{"compound": "rhombohedral BiSb₃Te₆", "space_group": "R-3m", "experimental value": "BiSb3Te6 (alloy, R-3m): band gap = 0.17 eV (FTIR absorption edge)", "method": "HSE06", "computed Eg [eV]": 0.52}
{"compound": "orthorhombic HoAsSe", "space_group": "Pnma", "method": "r2SCAN+rVV10", "remark": "4f moments left out", "net magnetic moment μ [μB/atom]": 0.00}